Simulation summary

Within GGA-PBEsol, Ag2HgI4 (I-4) is found to have a calculated direct gap Eg,dir of 1.101 eV. Experiment gives Ag2HgI4 (I-4) a band gap of 2.45 eV (nanostructure, diffuse reflectance).
Within B3LYP, Ba5P4 (Pnma, #62) (ε_[001] = +0.8%, uniaxial) is found to have a calculated direct gap Eg,dir of 2.349 eV.
Within HSE06@PBE, disodium tellurite (Pma2, #28) (ε_[100] = +0.75%, uniaxial) is found to have a calculated direct gap Eg,dir of 4.418 eV.
Ca3NSb (Pm-3m) (on the lattice of Ca3NBi) was studied in GGA-PBE, where its calculated direct gap Eg,dir equals 0.315 eV.
AlBiO3 (I4/mcm, #140) was studied in HSE06@PBE, where its calculated direct gap Eg,dir equals 2.768 eV.
Within LAK, SnZrMg4O8 (P2/m, #10) (+1.5% isotropic strain within the (001) plane) is found to have a calculated direct gap Eg,dir of 4.375 eV.
Within GLLB-SC, zinc-blende boron phosphide (F-43m, #216) is found to have a calculated direct gap Eg,dir of 4.107 eV. In the lab, BP (F-43m) shows a smallest direct gap of 4.25 eV (film, photo- and electroreflectance).
titanic chloride (P2/c, #13) was studied in HSE03, where its calculated direct gap Eg,dir equals 3.451 eV.
PbCl2-type barium chloride (+1.5% isotropic strain within the (100) plane) was studied in r²SCAN+rVV10, where its calculated direct gap Eg,dir equals 5.570 eV.
Within GGA-PBE, GaIn2ScN4 (P3m1, #156) is found to have a calculated direct gap Eg,dir of 0.834 eV.
Within AM05, BeZnS2 (R3m) (+2% biaxial strain in the (0001) plane) is found to have a calculated direct gap Eg,dir of 3.442 eV.
HfSn3Se8 (P-3m1) (-3.6% biaxial strain in the (0001) plane) was studied in PBE+D3(BJ) (remark: doubtful: the gap is so narrow that the bands may be crossed or inverted), where its calculated direct gap Eg,dir equals 0.211 eV.
Within TPSS, 1T-SnSSe is found to have a calculated direct gap Eg,dir of 0.960 eV.
Within LDA, Sc2GeSnO6 (R3, #146) is found to have a calculated direct gap Eg,dir of 2.119 eV.
TiCu2Li2S4 (I-42m, #121) was studied in HSE, where its calculated direct gap Eg,dir equals 2.676 eV.
Within LDA, Ga3AlB2N6 (Cm) is found to have a calculated direct gap Eg,dir of 1.621 eV.
Within LDA, Sn2CO6 (C222, #21) is found to have a calculated direct gap Eg,dir of 1.656 eV.
Lu2MgO4 (I4/mmm, #139) (P = 6 GPa) was studied in HSE06@PBE, where its calculated direct gap Eg,dir equals 5.498 eV.
ZnHgS2 (P3m1, #156) (ε_[11-20] = +2%, uniaxial) was studied in HSE06@PBE, where its calculated direct gap Eg,dir equals 0.949 eV.
Within LDA, Ga2CuAgSe4 (I-4, #82) (P = 1.5 GPa) (remark: doubtful: the gap is so narrow that the bands may be crossed or inverted) is found to have a calculated direct gap Eg,dir of 0.033 eV.
Within GGA-PBE, SnWO5 (Pmn21) (-1.2% uniaxial strain along [001]) is found to have a calculated direct gap Eg,dir of 0.930 eV.
Within HSE, LaZrNO2 (I212121) is found to have a calculated direct gap Eg,dir of 3.689 eV. In experiments on LaZrNO2 (Pnma), the band gap is 2.8 eV.
AlTaO4 (C2/c) (+0.75% biaxial strain in the (001) plane) was studied in rev-vdW-DF2, where its calculated direct gap Eg,dir equals 3.364 eV.
beta-tin(IV) nitride was studied in LDA, where its calculated direct gap Eg,dir equals 0.629 eV. When Sn3N4 (γ, spinel, Fd-3m) is measured, the band gap is 1.55 eV.
Within HSE06@PBE, Te2MoO9 (P-3m1, #164) is found to have a calculated direct gap Eg,dir of 2.343 eV.
Within GGA-PBEsol, SnTi2SrO6 (Fm-3m, #225) is found to have a calculated direct gap Eg,dir of 1.521 eV.
Within LDA, SnSi3O8 (Immm) is found to have a calculated direct gap Eg,dir of 3.539 eV.
GeSiO4 (P21) (at 8 GPa) was studied in HSE06@PBE, where its calculated direct gap Eg,dir equals 6.577 eV.
Within GW (G0W0@PBE), zirconium titanate (F-43m, #216) is found to have a calculated direct gap Eg,dir of 6.236 eV. As measured, ZrTiO4 (alloy, Pbcn) has a band gap of 3.65 eV (diffuse reflectance at room temperature).
Within HSE06@PBE, GaInN2 (P3m1, #156) is found to have a calculated direct gap Eg,dir of 1.139 eV. In the lab, In0.5Ga0.5N (alloy, wurtzite, P63mc) shows a band gap of 1.75 eV (film, 295 K, optical absorption).
Within LDA, CdZnS2 (P3m1) is found to have a calculated direct gap Eg,dir of 1.260 eV.
Within HSE, Sc2YN3 (Cmcm, #63) is found to have a calculated direct gap Eg,dir of 1.548 eV.